Calculated properties

orthorhombic WMo2N (Cmcm, orthorhombic); r2SCAN meta-GGA; total magnetic moment per atom 0.0 μ_B/atom
monoclinic Ba5B29O4 (C2, monoclinic); r2SCAN meta-GGA; K0 150 GPa
Rb4CuPdS4 (C2/m); r2SCAN+rVV10 (remark: the magnetic order is undecided); total magnetic moment per atom 0.1 μ_B/atom
monoclinic MgSi5 (P21/m, monoclinic); r2SCAN meta-GGA; E_f 0.0 eV atom⁻¹
monoclinic AgGeSb2 (Pm, monoclinic); r2SCAN+rVV10; density 6.87 g/cm3; E_compound − E_competing phases 58 meV per atom; E_coh 3.15 eV atom⁻¹; total DOS at the Fermi energy 0.13 per eV per atom
Ruddlesden-Popper Ba2ZrS4; HSEsol; E_f -2.2 eV atom⁻¹
FePd7Be8 (Pm-3m); r2SCAN meta-GGA; density 8.40 g/cm3; E_compound − E_competing phases 27 meV per atom; E_coh 4.48 eV atom⁻¹; total DOS at the Fermi energy 0.15 per eV per atom
MoPO4·H2O (C2/c); r2SCAN meta-GGA; shear modulus μ 34 GPa; elastic modulus (E) 89 GPa
GeSi2O6 (C2); r2SCAN meta-GGA; E_f -2.6 eV atom⁻¹
rhombohedral Ir2Si3S3 (R-3, rhombohedral); r2SCAN meta-GGA; shear modulus μ 94 GPa; elastic modulus (E) 232 GPa
monoclinic Fe2O2(OH)2·H2O (P21, monoclinic); r2SCAN+U+rVV10; maximum local magnetic moment 3.94 μ_B; volume magnetization μ0M 0.00 T; ferromagnetic stabilization energy relative to the lowest competing magnetic order -167 meV per magnetic atom
monoclinic FeTiO3F (Cc, monoclinic); r2SCAN+U; density 4.36 g/cm3; E_compound − E_competing phases 18 meV per atom; vs measured: FeTiO3F (rutile, P42/mnm): density = 4.39 g/cm³ (X-ray density, X-ray cell)
monoclinic Zr2WSe7 (P21/m, monoclinic); r2SCAN+rVV10; E_f -1.1 eV atom⁻¹
2H-AgAlO2; r2SCAN meta-GGA; total magnetic moment per atom 0.0 μ_B/atom
(20-21) hexagonal-diamond Ge surface (P63/mmc, hexagonal); r2SCAN meta-GGA; workfunction 4.6 eV; vs measured: Ge (Fd-3m): work function = 4.8 eV (in vacuum)
orthorhombic AcRhO3 (Pnma, orthorhombic); r2SCAN meta-GGA; atomic volume 13 A^3/atom
(100) cubic Fe3CrO6 surface (Ia-3, cubic); r2SCAN+U; E_surf 1.7 J/m²
trigonal MgSc2GaTiN5 (P3m1, trigonal); HSE06 hybrid DFT; computed band gap 1.7 eV
triclinic BaLa2Ga2As4 (P-1, triclinic); r2SCAN meta-GGA; E_f -1.2 eV atom⁻¹
α-Ge3N4; r2SCAN meta-GGA; atomic volume 12 A^3/atom
CsHg2O2 (P-1); SCAN; density 6.99 g/cm3
monoclinic TaWO5 (P21/m, monoclinic); r2SCAN+U; atomic volume 14 A^3/atom
rhombohedral Ca3Fe2(SeO3)6 (R-3c, rhombohedral); r2SCAN+U; density 4.00 g/cm3; E_compound − E_competing phases -16 meV per atom
triclinic BaIn2ZrSe6 (P-1, triclinic); r2SCAN meta-GGA; computed band gap 1.9 eV
CrCl2 (I41/a); r2SCAN+rVV10; density 3.00 g/cm3; E_compound − E_competing phases 16 meV per atom; E_coh 3.56 eV atom⁻¹; vs measured: CrCl2 (Pnnm): cohesive energy = 3.58 eV per atom (heats of formation); CrCl2 (orthorhombic, Pnnm): density = 2.878 g/cm³
MnSc2HfSe6 (Fdd2); r2SCAN+rVV10; maximum local magnetic moment 4.37 μ_B; volume magnetization μ0M 0.00 T; ferromagnetic stabilization energy relative to the lowest competing magnetic order -4.7 meV per magnetic atom
tetragonal Mg2MnWN4 (I4/mmm, tetragonal); r2SCAN meta-GGA; E_f -0.8 eV atom⁻¹
rhombohedral MgCN2 (R-3m, rhombohedral); HSE06 hybrid DFT; computed Eg^dir 5.94 eV
monoclinic Li2GeIrO6 (P2/c, monoclinic); r2SCAN meta-GGA; atomic volume 10 A^3/atom
rhombohedral YTiO3 (R-3, rhombohedral); r2SCAN+U; maximum local magnetic moment 0.70 μ_B; volume magnetization μ0M 0.00 T; ferromagnetic stabilization energy relative to the lowest competing magnetic order -1 meV per magnetic atom; vs measured: YTiO3 (Pnma): ordered moment = 0.753 μB (for Ti, the component along the 7.6 Å axis, at 2 K, by neutron diffraction, on a powder); YTiO3 (orthorhombic GdFeO3-type perovskite, Pnma): saturation moment per atom = 0.16 μB (single crystal, magnetometry)
orthorhombic Li2Co2Rh2Ga5 (Cmcm, orthorhombic); r2SCAN meta-GGA; E_f -0.4 eV atom⁻¹
triclinic TaSe (P1, triclinic); r2SCAN+rVV10; atomic volume 20 A^3/atom